First-principles data

According to DFT-r2SCAN, lanthanum strontium aluminate (space group I4mm) has an elastic constant (C11) of 267 GPa, an elastic constant (C12) of 96.8 GPa, an elastic constant (C13) of 117 GPa, an elastic constant (C33) of 258 GPa, an elastic constant (C44) of 92.6 GPa and an elastic constant (C66) of 119 GPa.
At the r²SCAN+rVV10 and r²SCAN level, CIPS (CuInP2S6) (space group Cc) shows an elastic constant (C46) of 1.4 GPa.
According to DFT-r2SCAN, barium tetraborate (space group Pmn2$_{1}$) has an elastic constant (C11) of 313 GPa, an elastic constant (C12) of 104 GPa, an elastic constant (C13) of 84.0 GPa, an elastic constant (C22) of 348 GPa, an elastic constant (C23) of 73.1 GPa and an elastic constant (C33) of 344 GPa.
At the DFT-r2SCAN level, Zr$_{2}$Ru$_{3}$Sb$_{2}$ (space group R3m) shows an elastic constant (C11) of 307 GPa, an elastic constant (C12) of 122 GPa, an elastic constant (C13) of 120 GPa, an elastic constant (C33) of 287 GPa, an elastic constant (C44) of 87.9 GPa and an elastic constant (C14) of 5.4 GPa.
At the DFT-r2SCAN level, Ga2SnO4 (space group Ama2) shows an elastic constant (C11) of 110 GPa, an elastic constant (C12) of 36.9 GPa, an elastic constant (C13) of 35.9 GPa, an elastic constant (C22) of 89.5 GPa, an elastic constant (C23) of 30.8 GPa and an elastic constant (C33) of 146 GPa.
According to r²SCAN+rVV10 and r²SCAN, Hf(H2PO4)(PO4)·2H2O (space group P21) has an elastic constant (C44) of 4.7 GPa, an elastic constant (C55) of 10.6 GPa, an elastic constant (C66) of 14.6 GPa, an elastic constant (C15) of 3.9 GPa, an elastic constant (C25) of 6.8 GPa and an elastic constant (C35) of 1.9 GPa.
According to r²SCAN+rVV10 and r²SCAN, ZrSeS (space group P3m1) has an elastic constant (C11) of 130 GPa, an elastic constant (C12) of 26.9 GPa, an elastic constant (C13) of 9.0 GPa, an elastic constant (C33) of 36.9 GPa, an elastic constant (C44) of 10.3 GPa and an elastic constant (C14) of -3.0 GPa.
At the r²SCAN+rVV10 and r²SCAN level, C14H20Cl2N2Na2O7S2 (space group C2) shows an elastic constant (C11) of 33.4 GPa, an elastic constant (C12) of 10.1 GPa, an elastic constant (C13) of 11.9 GPa, an elastic constant (C22) of 30.6 GPa, an elastic constant (C23) of 12.8 GPa and an elastic constant (C33) of 24.0 GPa.
According to r²SCAN+U and HSE06, Sr$_{6}$Mn$_{5}$O$_{15}$ (space group R32) has an elastic constant (C11) of 186 GPa, an elastic constant (C12) of 68.8 GPa, an elastic constant (C13) of 53.8 GPa, an elastic constant (C33) of 286 GPa, an elastic constant (C44) of 37.6 GPa and an elastic constant (C14) of -4.5 GPa.
At the DFT-r2SCAN level, Ga3SiCN3 (space group Pm) shows an elastic constant (C44) of 132 GPa, an elastic constant (C55) of 113 GPa, an elastic constant (C66) of 112 GPa, an elastic constant (C15) of 2.6 GPa, an elastic constant (C25) of 1.9 GPa and an elastic constant (C35) of -2.9 GPa.
According to r²SCAN+rVV10 and r²SCAN, NH$_{4}$BAsO$_{4}$F (space group Cc) has an elastic constant (C46) of -1.0 GPa.
At the r²SCAN+rVV10 and r²SCAN level, ordered Bi$_{2}$Te$_{2.5}$S$_{0.5}$ (space group Cm) shows an elastic constant (C44) of 28.0 GPa, an elastic constant (C55) of 21.2 GPa, an elastic constant (C66) of 17.3 GPa, an elastic constant (C15) of -2.8 GPa, an elastic constant (C25) of 9.7 GPa and an elastic constant (C35) of -10.5 GPa.
According to DFT-r2SCAN, LaSnF$_{7}$ (space group P2$_{1}$) has an elastic constant (C11) of 57.8 GPa, an elastic constant (C12) of 31.5 GPa, an elastic constant (C13) of 25.0 GPa, an elastic constant (C22) of 38.8 GPa, an elastic constant (C23) of 14.3 GPa and an elastic constant (C33) of 118 GPa.
According to r²SCAN+U and HSE06, Sr$_{6}$Ni$_{5}$O$_{15}$ (space group R32) has an elastic constant (C11) of 191 GPa, an elastic constant (C12) of 69.1 GPa, an elastic constant (C13) of 64.4 GPa, an elastic constant (C33) of 291 GPa, an elastic constant (C44) of 39.7 GPa and an elastic constant (C14) of -4.1 GPa.
According to r²SCAN+rVV10 and r²SCAN, AgCd$_{2}$InS$_{4}$ (space group Cm) has an elastic constant (C11) of 81.6 GPa, an elastic constant (C12) of 47.2 GPa, an elastic constant (C13) of 49.5 GPa, an elastic constant (C22) of 82.4 GPa, an elastic constant (C23) of 50.9 GPa and an elastic constant (C33) of 77.7 GPa.
According to DFT-r2SCAN, tetrasodium uranyl tricarbonate (space group Cc) has an elastic constant (C46) of 0.5 GPa.
At the r²SCAN+U level, BaNiTeO$_{6}$ (space group P312) shows an elastic constant (C11) of 213 GPa, an elastic constant (C12) of 89.1 GPa, an elastic constant (C13) of 59.5 GPa, an elastic constant (C33) of 141 GPa, an elastic constant (C44) of 38.4 GPa and an elastic constant (C15) of -17.4 GPa.
According to r²SCAN+rVV10 and r²SCAN, Ba$_{5}$Ga$_{4}$Te$_{4}$S$_{7}$ (space group Imm2) has an elastic constant (C44) of 9.6 GPa, an elastic constant (C55) of 21.0 GPa and an elastic constant (C66) of 30.4 GPa.
At the r²SCAN and HSE06 level, manganese silicon nitride (space group Pna2$_{1}$) shows an elastic constant (C11) of 315 GPa, an elastic constant (C12) of 131 GPa, an elastic constant (C13) of 107 GPa, an elastic constant (C22) of 319 GPa, an elastic constant (C23) of 134 GPa and an elastic constant (C33) of 365 GPa.
According to r²SCAN+rVV10 and r²SCAN, dialuminum tritelluride (space group Cc) has an elastic constant (C11) of 61.2 GPa, an elastic constant (C12) of 18.2 GPa, an elastic constant (C13) of 13.4 GPa, an elastic constant (C22) of 52.9 GPa, an elastic constant (C23) of 12.2 GPa and an elastic constant (C33) of 74.9 GPa.
At the DFT-r2SCAN level, ordered Hg$_{0.5}$Zn$_{0.5}$S (space group Cm) shows an elastic constant (C11) of 112 GPa, an elastic constant (C12) of 40.9 GPa, an elastic constant (C13) of 51.5 GPa, an elastic constant (C22) of 101 GPa, an elastic constant (C23) of 55.5 GPa and an elastic constant (C33) of 102 GPa.
According to DFT-r2SCAN, ordered Ba$_{1.5}$Sr$_{0.5}$NF (space group Cm) has an elastic constant (C11) of 74.1 GPa, an elastic constant (C12) of 34.3 GPa, an elastic constant (C13) of 34.7 GPa, an elastic constant (C22) of 98.0 GPa, an elastic constant (C23) of 36.3 GPa and an elastic constant (C33) of 92.8 GPa.
According to DFT-r2SCAN, rubidium iodate (space group R3m) has an elastic constant (C11) of 52.0 GPa, an elastic constant (C12) of 17.2 GPa, an elastic constant (C13) of 16.6 GPa, an elastic constant (C33) of 37.4 GPa, an elastic constant (C44) of 18.3 GPa and an elastic constant (C14) of 0.4 GPa.
At the DFT-r2SCAN level, Zn$_{4}$B$_{6}$O$_{13}$ (space group I$\bar{4}$3m) shows an elastic constant (C11) of 316 GPa, an elastic constant (C12) of 145 GPa and an elastic constant (C44) of 102 GPa. As measured, it has a C11 of 312.2 GPa (ultrasonic resonance), a C12 of 137.6 GPa (ultrasonic resonance) and a C44 of 102.3 GPa (ultrasonic resonance).